Computed values

Measurements on KMnF4 (P21/c) find an ordered moment of 2.83 μB (for Mn, 1.5 K, neutron powder diffraction). According to r2SCAN+rVV10, KMnF4 (P21/c) has a largest local spin magnetic moment μ_spin of 3.416 μB.

At the MACE-MPA-0 (machine-learned potential) level, Pd4Bi3 (I4/mmm) shows a G_VRH of 19.36 GPa, a polycrystalline Young's modulus (Hill) of 54.29 GPa, an elastic stiffness constant C11 of 109.0 GPa, an elastic stiffness constant C12 of 86.00 GPa, an elastic stiffness constant C13 of 79.19 GPa and an elastic stiffness constant C33 of 128.3 GPa.

According to PBEsol, a (10-10) film of ZrTiMn4 (thickness ≈ 12 Å, Fe substituted for the outermost Mn) (remark: doubtful) has a density of states within about 0.2 eV of the Fermi energy of 1.262 states/eV per atom, a spin polarization P close to the Fermi level of -5.56 % and a largest local spin magnetic moment μ_spin of 2.188 μB.

At the r²SCAN level, a Sn(Co) center in CaF2-type CoSi2 (site fraction 1/8) shows a density of states within about 0.4 eV of the Fermi energy of 0.201 states/eV per atom.